Simulation summary

When MnMgTe$_2$ (#160) is calculated with r²SCAN+rVV10, the calculated band gap E$_g$ is 2.17 eV. We ran HSE06 on IrY$_2$O$_6$ (#14) and found that its calculated band gap E$_g$ is 1.80 eV. When InMg$_2$SbN$_4$ (#7) is calculated with G0W0 with spin-orbit coupling, the calculated band gap E$_g$ is 2.62 eV. We ran HSE06 on ZnMg$_4$Se$_5$ (#36) and found that its calculated band gap E$_g$ is 3.35 eV. We ran r²SCAN on Zn$_2$Ca$_3$P$_4$ (#12) and found that its calculated band gap E$_g$ is 0.00 eV. We ran r²SCANh on TlGa7Al24N32 (Cm) and found that its calculated band gap E$_g$ is 4.27 eV. We ran HSE06 on SrBiO$_5$N (#63) and found that its calculated band gap E$_g$ is 3.41 eV. When Sc$_2$GeTe$_4$ (#166) is calculated with DD-r²SCANH with spin-orbit coupling, the calculated band gap E$_g$ is 1.19 eV. When ReBi$_8$As$_7$S$_{24}$ (#1) is calculated with HSE06, the calculated band gap E$_g$ is 1.02 eV. We ran HSE06 on Ac$_5$KSe$_8$ (#82) and found that its calculated band gap E$_g$ is 2.81 eV. When Sr$_3$Te$_4$ (#12) is calculated with HSE06, the calculated band gap E$_g$ is 0.64 eV. Experimentally, NdSe (Fm-3m) has a band gap of 0 eV (NaCl type, metallic, no gap). When rock-salt neodymium monoselenide is calculated with r²SCAN+rVV10 (remark: 4f levels left out), the calculated band gap E$_g$ is 0.00 eV. When yellow-phase CsSnI3 (Pnma) is calculated with HSE06+D3, the calculated band gap E$_g$ is 2.63 eV. When Sr8P5F (P1) is calculated with HSE06, the calculated band gap E$_g$ is 1.54 eV. When SnO2 (P42/mnm) is measured, the band gap is 3.64 eV. When cassiterite (tin dioxide) is calculated with HSE06, the calculated band gap E$_g$ is 2.84 eV. We ran HSE06 on ScLuO$_2$I$_2$ (#12) and found that its calculated band gap E$_g$ is 3.50 eV. In the lab, Cu3VO4 (I-42m) shows an optical gap of 1.17 eV (roughly, at an unstated temperature, by diffuse reflectance, on a powder). We ran HSE06 on Cu3VO4 (I-42m) and found that its calculated band gap E$_g$ is 1.82 eV. We ran HSE06 on MnIn8Ga7Al16O48 (C2) and found that its calculated band gap E$_g$ is 2.77 eV. When MgCaGeO$_4$ (#62) is calculated with evGW0, the calculated band gap E$_g$ is 7.14 eV. When fresnoite (TiBa$_2$Si$_2$O$_8$) is calculated with HSE06, the calculated band gap E$_g$ is 5.92 eV. When CoSrGe$_3$ (#107) is calculated with r²SCAN+rVV10, the calculated band gap E$_g$ is 0.00 eV. Experimentally, As2Se1.5Te1.5 (alloy, amorphous) has an optical gap of 0.94 eV (optical absorption edge). We ran HSE06 on As$_4$Te$_3$Se$_3$ (#8) and found that its calculated band gap E$_g$ is 0.72 eV. When RuSb7As24Te48 (Cm) is calculated with r²SCAN+rVV10, the calculated band gap E$_g$ is 0.00 eV. We ran r²SCAN on InHg$_3$Mg$_4$ (#47) and found that its calculated band gap E$_g$ is 0.00 eV. As measured, ZrNCl (R-3m) has a band gap of 3.0 eV. When beta-zirconium nitride chloride is calculated with evGW0, the calculated band gap E$_g$ is 3.21 eV. When Ga$_2$GeTe (#122) is calculated with G0W0 with spin-orbit coupling, the calculated band gap E$_g$ is 1.01 eV. When AgTbSe$_2$ (#109) is calculated with HSE06 (remark: 4f levels left out), the calculated band gap E$_g$ is 1.45 eV. Measurements on LaScO3 (Pnma) find a band gap of 6.0 eV (onset of optical conductivity). When perovskite lanthanum scandate is calculated with G0W0 with spin-orbit coupling, the calculated band gap E$_g$ is 6.98 eV. When Ag2V4O11 (C2/m) is measured, the band gap is 2.0 eV (nanostructure, diffuse reflectance). We ran an optimally tuned hybrid with spin-orbit coupling on epsilon-silver vanadium oxide and found that its calculated band gap E$_g$ is 2.81 eV. We ran r²SCAN on MgSrSi$_2$ (#62) and found that its calculated band gap E$_g$ is 0.00 eV. We ran HSE06 on Ba$_6$Na$_2$Si$_4$O$_{15}$ (#14) and found that its calculated band gap E$_g$ is 5.92 eV. When lithiowodginite (Ta$_3$LiO$_8$) is calculated with HSE06, the calculated band gap E$_g$ is 4.98 eV.